Simulation summary

M-Nb2O5 in I4/mmm (+2% uniaxial strain along [110]) was studied in HSE, where its atomic volume equals 14.2 Å3/atom. As measured, unstrained Nb2O5 (I4/mmm) has a volume of 14.29 Å³/atom (diffraction). Within GGA-PBEsol, rock-salt GaTe is found to have an atomic volume of 24.3 Å3/atom. Experimentally, GaTe (C2/m) has a volume of 29.94 Å³/atom (diffraction). Within r²SCAN, C4H7I2NS2 in Cc, monoclinic (+0.8% uniaxial deformation along [010]) is found to have an atomic volume of 16.0 Å3/atom. Experimentally, unstrained C4H7I2NS2 (Cc) has a volume of 15.58 Å³/atom (293 K, diffraction). Within vdW-DF2, COS in R3m, rhombohedral is found to have an atomic volume of 21.6 Å3/atom. ZrCdAl2 in P4/mmm, tetragonal was studied in HSE, where its atomic volume equals 18.4 Å3/atom. Within r2SCAN+rVV10, SiSe3 in P21/m, monoclinic is found to have an atomic volume of 25.1 Å3/atom. Ag in Im-3m, cubic (+1.2% uniaxial deformation along [001]) was studied in EAM (force field), where its atomic volume equals 17.2 Å3/atom. Experiment gives unstrained Ag (Fm-3m) a volume of 17.05 Å³/atom (293 K, diffraction). Within r²SCAN, CrGa in P213, cubic (remark: not the ground state; doubtful) is found to have an atomic volume of 13.2 Å3/atom. Experiment gives CrGa (R-3m) a volume of 13.78 Å³/atom (diffraction). Within SCAN, Mg2PbZnSe4 in Pm, monoclinic is found to have an atomic volume of 27.0 Å3/atom. Within GGA-PBEsol, Mg3Y4Ag in P4/mmm, tetragonal (-0.5% (110) biaxial strain) is found to have an atomic volume of 25.2 Å3/atom. Within r²SCAN, Cd4Mn6TeS3Se6 in Pm (spins ferromagnetic) is found to have an atomic volume of 26.5 Å3/atom. Within PET-OMat-S (machine-learned potential), Tl2WBr6 in Fm-3m, cubic (-3% (111) biaxial strain) is found to have an atomic volume of 31.9 Å3/atom.